* NbMo (space group Cmmm), at 16 GPa: PBEsol lowest ω_opt(Γ) (< 0 if imaginary) 206.8 cm-1
* Al2SbP (space group P-4m2), Pm order with 67% unlike pairs: PBEsol relative energy E_rel (reference: R3m ordering) -14.94 meV atom⁻¹
* FeInF5 (space group Cmcm, #63): PBE+U magnetization M 0.00 μB/atom
* Sr2RhVO6 (space group Fm-3m, #225): PBE+U lattice parameter a 7.838 Å
* L12 Ni3Pd: PBEsol atomic volume 11.5 Å^3/atom
* Sn2GePb (space group P3m1, #156), -1% [0001] uniaxial strain: PET-MAD-S 1.6 (machine-learned potential) atomic volume 33.6 Å^3/atom
* CsGaRe2O6 (space group P4/mmm, #123), -3% equibiaxial strain in (001), other strain components zero: PBEsol density of states within about 0.2 eV of the Fermi energy 0.540 states/eV per atom, degree of spin polarisation around E_F -30.54 %, mean in-plane stress σ_∥ (positive = tensile) -15.02 GPa
* thortveitite (scandium pyrosilicate) (space group C2/m, #12), biaxially strained by +1% in the (001) plane: rigid-ion Morse (force field) energy difference ΔE with respect to the unstrained lattice 1.636 meV atom⁻¹, mean in-plane stress σ_∥ (positive = tensile) 2.216 GPa
* BaSrZr2O6 (space group Amm2), +1.5% biaxial strain in the (100) plane: rigid-ion Morse (force field) (remark: doubtful) atomic volume 14.9 Å^3/atom
* HfSTe (space group P3m1, #156): r²SCAN+rVV10 atomic volume 26.5 Å^3/atom
* Sr2OsGeO6 (space group Fm-3m, #225): WC density of states within about 0.2 eV of the Fermi energy 0.423 states/eV per atom, degree of spin polarisation around E_F -60.13 %, largest single-site spin moment (m_max) 1.139 μB
* vanadium(IV) selenide (space group P-3m1, #164): PBE+D3(BJ) density 6.135 g cm⁻³, ⟨d_NN⟩ 2.474 Å, lattice parameter a 3.305 Å, unit cell dimension c 5.976 Å, avg. NN distance at the V site (6 neighbors) 2.474 Å; vs observed: a = 3.35, c = 6.1 Å (1T)
* TiCoNiSi3 (space group R3m): PBE lattice parameter a 3.841 Å, unit cell dimension c 19.53 Å, density 4.987 g cm⁻³, ⟨d_NN⟩ 2.341 Å, shortest bond length from Ni to its first coordination sphere 2.377 Å, longest center-to-vertex distance in the Ni coordination polyhedron 2.533 Å
* Ru2ZrN3 (space group I4/mmm): PBEsol atomic volume 10.3 Å^3/atom
* BaSrTi2O6 (space group Fm-3m), +1.5% biaxial strain in the (111) plane: rigid-ion Morse (force field) energy difference ΔE with respect to the unstrained lattice 6.366 meV atom⁻¹, mean in-plane stress σ_∥ (positive = tensile) 5.311 GPa
* iron(III) oxyfluoride (space group Pmn2_1, #31), biaxially strained by -3.6% in the (001) plane: r2SCAN (remark: doubtful) energy difference ΔE with respect to the unstrained lattice 17.50 meV atom⁻¹
* TmAu2In (space group Fm-3m, #225), at the lattice parameters of TmCu2In: PBE+U magnetization M 0.26 μB/atom
* molybdenum diboride (space group P6_3/mmc, #194): PBE atomic volume 9.2 Å^3/atom; vs observed: MoB2 (P6/mmm): volume = 8.36 Å³/atom (diffraction)
* Hf3ZrN2 (space group Amm2, #38): r2SCAN longest center-to-vertex distance in the Zr coordination polyhedron 2.280 Å
* CdMnSe2 (space group Cm, #8): PBEsol lattice parameter a 7.181 Å, b lattice parameter 4.210 Å, unit cell dimension c 7.239 Å, density 5.230 g cm⁻³, ⟨d_NN⟩ 2.519 Å, conventional-cell β 109.3 deg
* WSe2 (space group R3m), on the lattice of WS2: PBE0@PBE calculated electronic band gap 1.67 eV; vs observed: unstrained WSe2 (P63/mmc): band gap = 1.22 eV (indirect)
* dibismuth tritelluride, 2D slab: LAK electron affinity 4.38 eV
* bayerite H3AlO3 (space group P2_1/c, #14), biaxially strained by -1% in the (100) plane: PBE+D3 (remark: doubtful) reciprocal of the direction-averaged inverse hole effective mass 1.528 m0
* BaTi2O5 (space group C2/m), +3% biaxial strain in the (001) plane: PBE lattice parameter a 17.55 Å, b lattice parameter 4.023 Å, unit cell dimension c 9.343 Å, density 4.871 g cm⁻³, ⟨d_NN⟩ 2.004 Å, shortest bond length from O to its first coordination sphere 1.733 Å; vs observed: unstrained BaTi2O5 (monoclinic, C2): density = 5.2 g/cm³ (single crystal)
* strontium tin oxide (space group P4/mbm, #127): PBE ΔH_f -2.20 eV/atom
* Sn4S7Se (space group Pm, #6), +3% [100] uniaxial strain: SevenNet-l3i5+D3(BJ) (machine-learned potential) atomic volume 23.6 Å^3/atom
* Pb4SSeTe2 (space group P3m1, #156): PBE reciprocal of the direction-averaged inverse hole effective mass 0.666 m0
* monoclinic HfO2 (space group P21/c), -2% uniaxial strain along [001]: PBEsol calculated electronic band gap 4.08 eV; vs observed: unstrained HfO2 (monoclinic, P21/c): band gap = 5.7 eV
* orthorhombic zinc monoantimonide (space group Pbca, #61): HSE06@PBE calculated electronic band gap 0.52 eV; vs observed: band gap = 0.5 eV (orthorhombic, indirect)
* Al6PAs3Sb2 (space group Pmm2, #25), -2.4% [010] uniaxial strain: LDA energy difference ΔE with respect to the unstrained lattice 4.550 meV atom⁻¹, σ_uniaxial (tensile > 0) -2.518 GPa
* manganese monotelluride (space group P6_3/mmc, #194), biaxially strained by +1.2% in the (0001) plane: PBEsol lattice parameter a 4.026 Å, unit cell dimension c 12.79 Å, density 6.757 g cm⁻³, ⟨d_NN⟩ 2.805 Å, shortest bond length from Te to its first coordination sphere 2.789 Å, longest center-to-vertex distance in the Te coordination polyhedron 2.853 Å; vs observed: unstrained MnTe (α, NiAs type, P63/mmc): density = 6.14 g/cm³ (from older lattice constants, X-ray lattice constants)
* Ga6N5P (space group Cm, #8): HSE06 calculated minimum direct band gap 0.749 eV